We ran SevenNet-0 (machine-learned potential) on TaNbO4 in Cmmm (at 12 GPa) and found that its volume is 11.5 Å³ per atom.

When tetragonal AlNaTe2 in I4/mcm (+3% uniaxial strain along [100]) is calculated with PET-OMAD-S (machine-learned potential), the volume is 28.1 Å³ per atom.

When monoclinic LuYSi2O7 in C2 (at 4.5 GPa) is calculated with PET-OMat-S (machine-learned potential), the volume is 12.6 Å³ per atom.

When rhombohedral CoIr in R-3m (-0.5% biaxial strain in the (0001) plane) is calculated with DFT (PBEsol), the volume is 12.3 Å³ per atom.

When tetragonal ZrGeN2 in P4/mmm is calculated with DFT (PBEsol), the volume is 11.8 Å³ per atom.

We ran DFT (PBEsol) on tetragonal Ga3Ta in I4/mmm (at 6 GPa) and found that its volume is 14.9 Å³ per atom. Experimentally, Ga3Ta (I4/mmm) at ambient pressure has a volume of 16.05 Å³/atom (diffraction).

When cubic perovskite PbGeO3 is calculated with vdW-DF2, the volume is 13.1 Å³ per atom. When PbGeO3 (R-3) is measured, the volume is 17.08 Å³/atom (293 K, diffraction).

We ran DFT (r2SCAN) on NiCuZn2 in Pmmm (+2.4% biaxial strain in the (010) plane) and found that its volume is 12.0 Å³ per atom.